Sn$_3$SiGe$_4$ (P$\bar{4}$3m) was studied in DFT (PBEsol), where its mean atomic volume equals 28 A^3/atom. When ZrN (Fm-3m) is measured, the volume is 11.99 Å³/atom (diffraction). zirconium mononitride (Immm) was studied in PET-OMAD-S (machine-learned potential), where its mean atomic volume equals 12 A^3/atom. In the lab, ZrSiTe (P4/nmm) shows a volume of 21.58 Å³/atom (diffraction). ZrSiTe (P4/nmm) was studied in DFT (PBEsol), where its mean atomic volume equals 21 A^3/atom. Sn$_3$Ge$_3$Se$_2$STe$_3$ (Cm) was studied in DFT (PBEsol), where its mean atomic volume equals 26 A^3/atom. Al$_3$As$_2$Sb (I$\bar{4}$m2) was studied in PET-MAD-S 1.6+D3(BJ) (machine-learned potential), where its mean atomic volume equals 25 A^3/atom. ZnHgCdMgTe$_4$ (I$\bar{4}$) was studied in DFT (PBE), where its mean atomic volume equals 34 A^3/atom. Within rigid-ion Morse (force field), Sr$_2$ZrTiO$_6$ (strontium zirconium titanium oxide) (I4/m) is found to have a mean atomic volume of 13 A^3/atom. Within DFT (r2SCAN), CoNiAl2 (P4/mmm) is found to have a mean atomic volume of 12 A^3/atom. intermetallic PtPd$_2$ (I4/mmm) was studied in MACE-MPA-0 (machine-learned potential), where its mean atomic volume equals 15 A^3/atom. intermetallic Co$_9$Cu (Amm2) was studied in EAM (force field), where its mean atomic volume equals 11 A^3/atom. Ti$_4$CN (I$\bar{4}$m2) was studied in PET-OMAD-S (machine-learned potential), where its mean atomic volume equals 13 A^3/atom. Within DFT (PBEsol), intermetallic Mg$_2$PdZn (P4/mmm) is found to have a mean atomic volume of 16 A^3/atom. CsRbZrF6 (P3m1) was studied in PW91, where its mean atomic volume equals 19 A^3/atom. Within DFT (PBE), In$_3$PSb$_2$ (I$\bar{4}$m2) is found to have a mean atomic volume of 33 A^3/atom. Experimentally, TiOBr (Pmmn) has a volume of 18.77 Å³/atom (diffraction). titanium oxybromide (Pmmn) was studied in DFT-LDA, where its mean atomic volume equals 17 A^3/atom. Within PET-OMat-S (machine-learned potential), Pb$_4$SnS$_5$ (lead tin sulfide) (R$\bar{3}$m) is found to have a mean atomic volume of 27 A^3/atom. Within PET-OMat-S (machine-learned potential), Pt$_5$Ni$_3$GeSi$_3$ (Pm) is found to have a mean atomic volume of 14 A^3/atom. TiTaNbHf$_2$C$_5$ (Imm2) was studied in DFT (PBE), where its mean atomic volume equals 12 A^3/atom. Within GFN1-xTB (tight binding), Pb$_2$GeSi$_9$C$_{12}$ (P3m1) is found to have a mean atomic volume of 12 A^3/atom. Within optB88-vdW, IrRuO$_4$ (iridium ruthenium oxide) (Cmmm) is found to have a mean atomic volume of 11 A^3/atom. 3R-MoSSe was studied in PET-MAD-S 1.6+D3(BJ) (machine-learned potential), where its mean atomic volume equals 19 A^3/atom. Within DFT (PBEsol), CdZn$_4$Se$_5$ (cadmium zinc selenide) (R3m) is found to have a mean atomic volume of 23 A^3/atom. Within DFT (PBEsol), SnTi$_2$GeO$_8$ (Immm) is found to have a mean atomic volume of 11 A^3/atom. Within GFN1-xTB (tight binding), monoclinic Pb₈TeSSe₆ (P2/m, monoclinic) is found to have a mean atomic volume of 26 A^3/atom.